Compound  Symmetry  System  Theory  Remark  Calculated band gap [eV]  experiment
La3In2Ge  P-3m1  -  HSE  -  0.00  -
LaFe2AlO6  Imm2  (100) surface, 11.1 Å film  HSE03  -  1.98  -
Ni2AgIn2  -  slab cut parallel to the (0001) plane, around 10 Å in thickness, indices relative to the ordered structure's axes, outermost In exchanged for Pd  HSEsol+SOC  -  0.00  -
Ca4LaSe5  I4/mmm  (110) surface, 8.9 Å film  SOGGA  -  0.00  -
Al5Se8 (0 0 1) surface  F-43m  thickness t = 5.2 Å  HSE  -  0.00  -
Y2Pd2Au (1 0 0) surface  P4/mbm  thickness t = 3.7 Å  HSE  -  0.00  -
ScFeSi  I4/mmm  -  r²SCAN  -  0.00  -
α-Cr (3 1 1) surface  -  thickness t = 6.4 Å  DFT-LDA  -  0.00  bulk Cr (Im-3m): band gap = 0 eV (a metal, no gap)
RuIr3Co  -  slab cut parallel to the (001) plane, around 10 Å in thickness, indices relative to the ordered structure's axes, outermost Ir exchanged for Ni  HSEsol  -  0.00  -
Ti2NbCN2 (1 1 0) surface  I4mm  thickness t = 6.4 Å  HSE  -  0.00  -
Y7Pd2S2 (0 1 0) surface  Imm2  thickness t = 22.3 Å  HISS  -  0.00  -
Hf2Si (10-10) surface  P-62m  thickness t = 12.5 Å  HSE  -  0.00  -
TaW2ReSe8  Pmm2  -  HSE06+D3(BJ)  -  0.00  -
BaSn3  -  slab cut parallel to the (0001) plane, roughly 8 Å in thickness, outermost Sn sites occupied by Pb  r²SCAN  -  0.00  -
Pd2Au6Al (1 1 0) surface  C2/m  thickness t = 5.8 Å  GGA-PBEsol  -  0.00  -
Ga5NPAs3 (0 1 0) surface  Imm2  thickness t = 7.6 Å  HISS  -  1.22  -
IrRh5Sn8  P-1  -  HSE  -  0.00  -
Lu2TiO5  Cmcm  -  HSE03  -  4.60  -
AlGa2S3  Cm  -  TPSSh  -  2.58  -
Pd2CuIn (1 0 0) surface  I4/mmm  thickness t = 4.1 Å  HSE  -  0.00  -
Ca3Pd  -  slab cut parallel to the (010) plane, roughly 10 Å in thickness, outermost Ca sites occupied by Ba  r²SCAN  -  0.00  -
Au5Cu (10-10) surface  P-62m  thickness t = 17.0 Å  r2SCAN-L  -  0.00  -
Zn3Se2Te  Cc  (010) surface, 12.3 Å film  HSE  -  2.56  -
Ag5Sn  C2/m  -  HSE  -  0.00  -
In2GaAsSb2 (1 0 0) surface  I-4m2  thickness t = 11.0 Å  HSE  -  1.02  -
InSnSb (11-20) surface  P3m1  thickness t = 10.7 Å  HSE  -  0.00  -
V  -  slab cut parallel to the (111) plane, roughly 8 Å in thickness, outermost V sites occupied by Ta  HISS  -  0.00  -
GaAl3P2As2 (11-20) surface  P3m1  thickness t = 7.9 Å  GGA-PBEsol  -  1.64  -
BaMnF4 (0 1 0) surface  Cmc2_1  thickness t = 22.6 Å  GGA-PBEsol  not the ground state; doubtful: two programs disagree under PBEsol  1.78  -
RhNbO4 (0 0 1) surface  P2/c  thickness t = 7.7 Å  HSE  -  1.64  -
BaLaZn2Si2  P-3m1  (11-20) surface, 8.5 Å film  r²SCAN  -  0.00  -
InGaSSe (1 0 0) surface  Pmn2_1  thickness t = 3.9 Å  HLE16  -  1.55  -